Calculated properties

LN-type ZnSnO$_{3}$, point defect Ru$_{\mathrm{Sn}}$, 1 in 8; HSE06 (remark: doubtful); calculated maximum bandgap in the neighbourhood of the Fermi energy 2.113 eV; vs measured: undoped ZnSnO3 (R3c): band gap 3.4 eV
ordered In$_{0.5}$Ga$_{0.5}$Te (#156), point defect Tl$_{\mathrm{In}}$ (site 1 of 4), 8.33% Tl; r2SCAN+D3(BJ); calculated maximum bandgap in the neighbourhood of the Fermi energy 0.440 eV; calculated energy of the lowest unoccupied state relative to the highest occupied state 0.440 eV
In3Ga4P5As2 (Cm), neutral P-on-As antisite (next to 1 Ga and 3 In), 42-atom cell; HSE06; calculated maximum bandgap in the neighbourhood of the Fermi energy 1.270 eV; calculated energy of the lowest unoccupied state relative to the highest occupied state 1.270 eV
Pb2O3 (R-3), Ge substituting for Pb (6-fold site), 1 in 16; PBEsol; calculated maximum bandgap in the neighbourhood of the Fermi energy 1.269 eV; calculated energy of the lowest unoccupied state relative to the highest occupied state 1.269 eV
ordered LiCl$_{0.75}$Br$_{0.25}$ (#221); LDA; calculated maximum bandgap in the neighbourhood of the Fermi energy 6.061 eV; calculated energy of the lowest unoccupied state relative to the highest occupied state 6.061 eV
LiLuC$_{2}$O$_{6}$ (#148); r2SCAN+D4; calculated maximum bandgap in the neighbourhood of the Fermi energy 5.203 eV; calculated energy of the lowest unoccupied state relative to the highest occupied state 5.203 eV
LiMgFeO$_{3}$ (#5); HSE06; calculated maximum bandgap in the neighbourhood of the Fermi energy 3.517 eV; calculated energy of the lowest unoccupied state relative to the highest occupied state 3.517 eV; maximum spin magnetic moment on a single atom 4.141 μ_B
NaY$_{2}$AgSe$_{4}$ (#10), point defect Cd$_{\mathrm{Ag}}$, 1 in 4; HSE06; calculated maximum bandgap in the neighbourhood of the Fermi energy 2.056 eV; calculated energy of the lowest unoccupied state relative to the highest occupied state 0.000 eV
LiCd$_{2}$GaSe$_{4}$ (#82), point defect Na$_{\mathrm{Li}}$, 1 in 4; HISS; calculated maximum bandgap in the neighbourhood of the Fermi energy 2.574 eV; calculated energy of the lowest unoccupied state relative to the highest occupied state 2.574 eV
ordered CdS$_{0.25}$Se$_{0.75}$ (#6), neutral point defect Se$_{\mathrm{Cd}}$ (site 5 of 8), 32-atom cell; HSE06; calculated maximum bandgap in the neighbourhood of the Fermi energy 1.421 eV; calculated energy of the lowest unoccupied state relative to the highest occupied state 1.421 eV
johachidolite CaAlB$_{3}$O$_{7}$, neutral point defect V$_{\mathrm{B}}$ (site 1 of 2), 48-atom cell; MGGAC; calculated maximum bandgap in the neighbourhood of the Fermi energy 4.709 eV; calculated energy of the lowest unoccupied state relative to the highest occupied state 1.220 eV
beta′-MoO$_{3}$ (#14), point defect Na$_{\mathrm{Mo}}$ (6-fold site), 1 in 8; HSE06 (remark: doubtful: the cell isn't fully relaxed); calculated maximum bandgap in the neighbourhood of the Fermi energy 2.411 eV; calculated energy of the lowest unoccupied state relative to the highest occupied state 2.411 eV; total magnetic moment per cell 3 μ_B; maximum spin magnetic moment on a single atom 1.440 μ_B; vs measured: undoped MoO3 (orthorhombic alpha-MoO3, Pnma): band gap 3.2 eV
ilmenite-type ZnSiO3 (R-3), Pb substituting for Zn, 1 in 14; TASK; calculated maximum bandgap in the neighbourhood of the Fermi energy 4.139 eV; calculated energy of the lowest unoccupied state relative to the highest occupied state 4.139 eV
FeVO$_{4}$ (#74), point defect Cl$_{\mathrm{O}}$ (next to 1 V), 1 in 16; HSE06; calculated maximum bandgap in the neighbourhood of the Fermi energy 2.348 eV; calculated energy of the lowest unoccupied state relative to the highest occupied state 2.348 eV; total magnetic moment per cell 1 μ_B; maximum spin magnetic moment on a single atom 4.158 μ_B; vs measured: undoped FeVO4 (phase I, P-1): band gap 2.1 eV
Fr2PdBr6 (Fm-3m), Co substituting for Pd, 1 in 4; HSE06; calculated maximum bandgap in the neighbourhood of the Fermi energy 1.516 eV; calculated energy of the lowest unoccupied state relative to the highest occupied state 0.000 eV; total magnetic moment per cell 1 μ_B
ZnGeO$_{3}$ (#62), point defect Ag$_{\mathrm{Zn}}$, 1 in 8; r2SCAN+rVV10; calculated maximum bandgap in the neighbourhood of the Fermi energy 1.252 eV; calculated energy of the lowest unoccupied state relative to the highest occupied state 0.605 eV